DFT results

Calculations on SrMg2SbBi [P3m1] with PBEsol yield an E$_{f}$ of -0.69 eV per atom.
With PBEsol, we obtain for LiNbO3-type MgSiO$_{3}$ (under an applied pressure of 1.5 GPa) a calculated minimum direct energy gap of 5.590 eV. Measurements on MgSiO3 (enstatite, Pbca) at ambient pressure find a band gap of 8.8 eV (300 K, normal-incidence specular reflectance).
Calculations on CaBi$_{2}$O$_{6}$ [P$\bar{3}$1m] (+0.5% equibiaxial strain in (0001)) with PBEsol yield a calculated VBM–CBM gap of 1.05 eV.
Calculations on ScAlN2 [R3m] (+3% uniaxial strain along [0001]) with PET-MAD-S 1.6 (machine-learned potential) yield an average lattice thermal conductivity at 300 K of 75.76 W m-1 K-1, a κ$_{L}$ (⊥ c, 300 K) of 89.10 W m-1 K-1, a κ$_{L}$ along the c axis at 300 K of 49.09 W m-1 K-1 and an orientation-averaged phonon thermal conductivity at 300 K for isotopically pure material of 75.81 W m-1 K-1.
Calculations on trigonal Se (-2% equibiaxial strain in (0001)) with HSE06+D3(BJ) yield a calculated minimum direct energy gap of 1.599 eV. When unstrained Se (P3221) is measured, the smallest direct gap is 1.95 eV (at an unstated temperature).
With PET-OMAD-S (machine-learned potential), we obtain for C$_{2}$H$_{3}$HgClN [P2$_{1}$/m] (remark: doubtful: it includes the strain energy of another functional's geometry) an E$_{f}$ of 0.05 eV per atom.
Calculations on Sc$_{3}$Pt$_{2}$Al [Immm] with MACE-MPA-0 (machine-learned potential) yield an average volume per atom of 19.2 Å³ per atom.
With r2SCAN+SOC, we obtain for Sc$_{2}$TiN$_{3}$ [P$\bar{3}$m1] a density of electronic states g(E) within roughly 0.2 eV on either side of the Fermi level of 0.224 states/eV per atom.
Calculations on AgPbAlTe$_{3}$ [Cm] with PET-OMat-S+D3(BJ) (machine-learned potential) yield a lowest optical-branch frequency at the BZ center (negative for an imaginary mode) of 23.09 cm^-1.
With LDA, we obtain for beta-PbO$_{2}$ [P4$_{2}$/mnm] (remark: without LO-TO splitting) a highest Γ-point phonon frequency of 641 cm^-1. When it is measured, the highest zone-centre phonon is 653 cm⁻¹ (Raman).
Calculations on SrBeSi$_{2}$As$_{4}$ [I$\bar{4}$] with r2SCAN (remark: doubtful: the gap is so narrow that the bands may be inverted) yield an electron effective mass m* of 0.10 m₀.
Calculations on HgMg$_{3}$SeTe$_{3}$ [Amm2] with r2SCAN yield an electron effective mass m* of 0.14 m₀.
With PET-OMat-S (machine-learned potential), we obtain for Sn$_{2}$Ge$_{3}$Se$_{2}$Te$_{2}$S [Cm] (remark: doubtful: the cell and its end members may not have kept one structure) a mixing enthalpy with respect to Cm Sn$_{2}$Ge$_{3}$Se$_{2}$Te$_{3}$ and Cm Sn$_{2}$Ge$_{3}$Se$_{2}$S$_{3}$ of 19.98 meV per atom.
With r2SCAN+D3(BJ), we obtain for Mg$_{2}$AlNO$_{2}$ [Cmc2$_{1}$] (remark: doubtful) an orientationally averaged effective hole mass (harmonic average) of 4.584 m₀.
With PBEsol, we obtain for CuAgCl$_{2}$ [P$\bar{4}$m2] an average volume per atom of 21.6 Å³ per atom.
With vdW-DF3-opt2, we obtain for Cu2Al [I4/mmm] (on the lattice of Au2Al) a density of electronic states g(E) within roughly 0.2 eV on either side of the Fermi level of 0.329 states/eV per atom and an average Fermi velocity of 9.532 10⁵ m/s.
Calculations on MgCr$_{2}$SnO$_{6}$ [R3] (in the MnCr$_{2}$SnO$_{6}$ lattice) with PBEsol+DMFT yield a largest local d moment surviving at long times in the paramagnet of 2.942 Bohr magnetons and a largest instantaneous d-shell moment m$_{inst}$ of 3.074 Bohr magnetons.
Calculations on TeO$_{2}$ [Fdd2] (+1% equibiaxial strain in (001)) with r2SCAN yield a static dielectric constant ε$_{0}$ of 18.6. Experiment gives unstrained TeO2 (P41212) a static permittivity of 23.4 (single crystal, 298 K).
With HSE06, we obtain for Ni$_{3}$ZnAl$_{2}$ [P4/mmm] a lowest optical-branch frequency at the BZ center (negative for an imaginary mode) of 136.4 cm^-1.
With r2SCAN, we obtain for Rb$_{2}$SrPb$_{2}$Se$_{4}$ [C2/m] an average volume per atom of 35.0 Å³ per atom.
With HSE06, we obtain for WAl2Cu [P4/mmm] (on the lattice of WPt2Cu) a calculated VBM–CBM gap of 0.00 eV.
With HSE03, we obtain for V$_{2}$Fe [C2/c] (in the Mn$_{2}$Fe lattice) a density of electronic states g(E) within roughly 0.2 eV on either side of the Fermi level of 0.584 states/eV per atom.
Calculations on InGa$_{3}$N$_{4}$ [Pm] with revPBE0 yield a calculated minimum direct energy gap of 2.946 eV. As measured, InGa3N4 (alloy, P63mc) has a band gap of 2.55 eV (film, 105 nm, 295 K, optical transmission).
With BLYP, we obtain for LaAuO$_{2}$ [R$\bar{3}$m] (+1.5% (0001) biaxial strain, out-of-plane dimension fixed) a strain energy E$_{s}$ of 5.661 meV per atom and a direction-averaged in-plane stress σ$_{ip}$ (positive for tension) of 2.687 GPa.